With r2SCAN+U, we obtain for BaNiOF2 (P4/mmm) a volume of 13.5 Å^3/atom.

Calculations on K3CuC4 (R-3m) with r2SCAN meta-GGA yield a volume of 23.8 Å^3/atom.

With r2SCAN meta-GGA, we obtain for K2AgCuF6 (I4/mmm) a magnetisation μ0M of 0.00 T.

With r2SCAN+U, we obtain for FeCrF6 (P2_1/c) a net spin moment of 0.00 μB per atom.

With r2SCAN meta-GGA, we obtain for KTlAg2S2 (P4/nmm) a calculated band gap of 0.76 eV.

Calculations on NiMn(OH)6 (P1) with r2SCAN+U+rVV10 yield a volumetric mass density of 3.70 g/cm3 and an energy above the convex hull of competing phases of 5 meV atom⁻¹.

With r2SCAN meta-GGA, we obtain for zinc-blende MgSe a volumetric mass density of 3.26 g/cm3, an energy above the convex hull of competing phases of 5 meV atom⁻¹ and a cohesion energy of 3.59 eV per atom. When MgSe (phase not stated) is measured, the cohesive energy is 662 kJ/mol (heats of formation). When MgSe (rock salt, Fm-3m) is measured, the density is 4.21 g/cm³.

Calculations on vacancy-ordered double perovskite Rb2PtI6 with HSE06 hybrid DFT yield a calculated band gap of 1.02 eV. In the lab, it shows a band gap of 1.33 eV (powder).

With G₀W₀@r2SCAN, before the exciton, we obtain for LaNb3O6 (R32) a calculated QP gap Eg (G₀W₀, no e–h interaction) of 1.79 eV.

Calculations on Li2NiCoO4 (Imma) with r2SCAN+U yield an E_f of -1.59 eV per atom.

With r2SCAN meta-GGA, we obtain for CuZnGa4S8 (P1) a volumetric mass density of 3.81 g/cm3 and a cohesion energy of 3.63 eV per atom.

Calculations on Mn2TlAsTe (Cmcm) with a test of r2SCAN's magnetic order (no splitting calculated) yield an average altermagnetic spin splitting (HSE06) of 0.000 eV.

Calculations on CuMnTeO6 (Pnn2) with r2SCAN+U yield a volume of 10.9 Å^3/atom.

With DFT (PBE), we obtain for YOsCl (P4/nmm) an E_f of -0.90 eV per atom.

With HSE06+D3, we obtain for WO2I2 (C2/c) an E_f of -1.17 eV per atom.

With DFT (PBE), we obtain for HgTeI6 (P1) a volumetric mass density of 4.58 g/cm3, an energy above the convex hull of competing phases of 26 meV atom⁻¹ and a cohesion energy of 1.48 eV per atom.

Calculations on MnIrSi (Pnma) with DFT (PBE) yield a volume of 14.1 Å^3/atom.

Calculations on ScCrO4 (I4_1/amd) with r2SCAN meta-GGA yield a volume of 11.6 Å^3/atom.

With r2SCAN meta-GGA, we obtain for Ca2Mn2CoAs3 (Cmcm) an E_f of -0.81 eV per atom.

With r2SCAN+D4, we obtain for HfMoO4(TeO3) (P1) a volumetric mass density of 5.08 g/cm3 and an energy above the convex hull of competing phases of 25 meV atom⁻¹.

Calculations on Sc3Cu4Si2B2 (Immm) with r2SCAN meta-GGA yield a volume of 13.4 Å^3/atom.

With r2SCAN meta-GGA, we obtain for Mn4PdPt (P4/mmm) a maximum local moment m_max of 3.95 μB, a magnetisation μ0M of 0.00 T, an unsigned degree of spin polarisation at EF of 0.0 % and an energetic preference for ferromagnetism over the lowest-lying alternative ordering of -294.5 meV per magnetic atom.

Calculations on Ti6Al2H (Fm-3m) with r2SCAN meta-GGA yield a volume of 14.8 Å^3/atom.

Calculations on LiReO4 (P6_422) with DFT (PBE) yield a volumetric mass density of 3.37 g/cm3, an energy above the convex hull of competing phases of -187 meV atom⁻¹ and a cohesion energy of 5.59 eV per atom. In experiments on LiReO4 (phase not stated), the density is 4.61 g/cm³.